Calculated properties

At the HSE12s level, monoclinic ScInAl2N4 (Cm, monoclinic) shows a B_0 of 233 GPa.
According to revTPSS, rhombohedral ScAl3 (R-3m, rhombohedral) has a volume per atom of 16.9 Å^3/atom.
At the DFT (PBEsol) level, trigonal Ge3Si2C (P3m1, trigonal) (-1% isotropic strain within the (10-10) plane) shows a min. optical phonon freq. at Γ (imag. as negative) of 65.79 cm⁻¹.
According to HISS, tetragonal Hg4Ag3 (I4/mmm, tetragonal) has a theoretical band gap of 0.00 eV.
At the HSE06 hybrid DFT level, monoclinic Sc3Tl2InTe6 (C2/m, monoclinic) shows a theoretical minimum direct energy gap of 0.871 eV.
At the r2SCAN meta-GGA level, YGa2AlAs4 (I-42m) shows a conduction-band effective mass of 0.13 m_e.
At the rVV10 level, SnPb3F4Br4 (Cm) (+1.6% uniaxial strain along [010], other dimensions held) shows a strain energy E_s of 1.314 meV per atom and a uniaxial normal stress (compression negative) of 0.961 GPa.
At the MACE-MPA-0 (machine-learned potential) level, Cs2TiTeO6 (Fm-3m) shows a volume per atom of 14.1 Å^3/atom.
According to DFT (PBEsol), cubic HfScZnGa (F-43m, cubic) has a DOS near E_F (about ±0.2 eV) of 0.440 states/eV per atom, a mean Fermi velocity ⟨v_F⟩ of 3.188 10⁵ m/s, a shear modulus (VRH average) of 40.45 GPa, a Young's modulus E in the Hill approximation of 107.5 GPa and a polycrystalline Poisson's ratio ν (Hill average) of 0.330.
At the WC level, cubic Al3InSe4 (Pm-3m, cubic) (under uniaxial strain of -0.8% in the [110] direction) (remark: doubtful) shows a DOS near E_F (about ±0.2 eV) of 0.492 states/eV per atom.
According to r2SCAN meta-GGA, trigonal SnSiGe2 (P3m1, trigonal) (remark: doubtful: the average over energy may be far from the value at the Fermi level itself, and can even change the other way) has a DOS near E_F (about ±0.2 eV) of 0.048 states/eV per atom.
At the rVV10 level, cubic SnSe2 (Fd-3m, cubic) shows a volume per atom of 28.2 Å^3/atom. When SnSe2 (P-3m1) is measured, the volume is 25.74 Å³/atom (diffraction).
At the r2SCAN meta-GGA level, Cd2Ga2O5 (R3m) shows an a-axis length of 3.274 Å, a lattice parameter c of 36.42 Å, a theoretical density of 6.548 g/cm³ and a mean distance to the closest neighbouring atom of 2.031 Å.
According to r²SCAN+SOC, VF3 (Pm-3m) has a magnetic moment per atom of 0.50 μB per atom.
According to HSE06 hybrid DFT, Ta4Co3 (P6/mmm) (remark: doubtful: it includes the strain energy of another functional's geometry) has a formation energy per atom of 0.12 eV/atom.
According to HSE06 hybrid DFT, hexagonal YAl2 (P6/mmm, hexagonal) (-2% isotropic strain within the (0001) plane) (remark: without LO-TO splitting) has a maximum zone-center phonon frequency (no LO-TO splitting) of 400 cm⁻¹.
At the PET-OMAD-S (machine-learned potential) level, monoclinic Ge4Sn (C2/m, monoclinic) shows a volume per atom of 25.0 Å^3/atom.
According to DFT (PBEsol), K4AgCl5 (R-3m) has a formation energy per atom of -1.67 eV/atom.
According to PBEsol+SOC, hexagonal ScHf3Nb2 (P-62m, hexagonal) (remark: doubtful: it includes the strain energy of another functional's geometry) has a formation energy per atom of 0.13 eV/atom.
According to r2SCAN meta-GGA, Ga3Al5As4P4 (R3m) has a hole eff. mass (directional harmonic avg.) of 0.284 m_e.
At the PET-OMat-S (machine-learned potential) level, cubic BaSi2 (+2.4% isotropic strain within the (001) plane) shows a min. optical phonon freq. at Γ (imag. as negative) of 55.98 cm⁻¹.
At the r2SCAN meta-GGA level, tetragonal LaBi2O4Br (P4/mmm, tetragonal) (remark: without LO-TO splitting) shows a maximum zone-center phonon frequency (no LO-TO splitting) of 511 cm⁻¹.
At the r2SCAN meta-GGA level, triclinic Ag2InAlS2Se2 (P1, triclinic) shows a volume per atom of 24.5 Å^3/atom.
At the r2SCAN meta-GGA level, monoclinic BaPbO3 (C2/m, monoclinic) (remark: without LO-TO splitting) shows a maximum zone-center phonon frequency (no LO-TO splitting) of 549 cm⁻¹.